Computed values

Compound & Symmetry & System & Theory & Remark & Result & experimental value \\
\hline
ZrPtS2Se2 & No. 6 & sheet, thickness 1 layer & rev-vdW-DF2 & - & energy of formation -0.83 eV/atom & - \\
Cu3Al4 & No. 12 & - & PET-MAD-S 1.6 (machine-learned potential) & - & energy of formation -0.11 eV/atom & - \\
ordered Ge0.5Si0.5O2 & No. 109 & (110) face, 8.6 Å thick layer & HSE06@PBE & - & calculated smallest direct gap 4.788 eV & - \\
MgLiBi & No. 216 & - & DFT (PBE) & doubtful: the cell's symmetry or starting geometry may have kept it from a lower structure & density of states within about 0.2 eV of the Fermi level 0.266 states/eV per atom & - \\
beta-tin-type InSb & I-4m2 & - & revPBE & - & density of states at the Fermi level 0.424 states/eV per atom; mean Fermi velocity 11.54 10⁵ m/s & - \\
cubic cadmium(II) selenide & No. 216 & (110) face, 12.9 Å thick layer & HSE06@PBE & - & electron affinity 4.31 eV & CdSe (wurtzite, P63mc): electron affinity 4.95 eV (300 K) \\
rock-salt caesium bromide & No. 225 & - & hybrid DFT (HSE06) & - & calculated smallest direct gap 5.495 eV & CsBr (Pm-3m): band gap 7.3 eV \\
Bi2Te3 (bismuth(III) telluride) & No. 166 & - & DFT (LDA) & doubtful: it includes the strain energy of another functional's geometry & energy of formation -0.20 eV/atom & formation enthalpy -77.4 kJ/mol (298 K) \\